Computed values

HSE06 predicts that Ag1 Cu1 In4 (space group C2/m) has a calculated E_g of 0.00 eV.

vdW-DF-C09 predicts that Al1 Ir1 Li1 Nb1 (space group F-43m) has a lowest optical phonon frequency at Γ (imaginary shown as negative) of 196.4 1/cm.

r2SCAN predicts that CuHg2AlTe4 (space group Pmn21) (-2% uniaxial strain along [100]) has an E_onset (α = 10 μm⁻¹) of 1.827 eV, a 589 nm reflectivity of 38.28 %, an optical constant n at 589 nm of 3.893, an extinction coefficient at 589 nm of 1.136, an optical constant n at 193 nm of 1.571 and an extinction coefficient at 193 nm of 2.089.

rVV10 gives C4H6N2S2Sn (space group Pmmn) (at 2 GPa) a V/N of 12.3 A^3/atom. As measured, C4H6N2S2Sn (Pmmn) at ambient pressure has a volume of 13.92 Å³/atom (174 K, diffraction).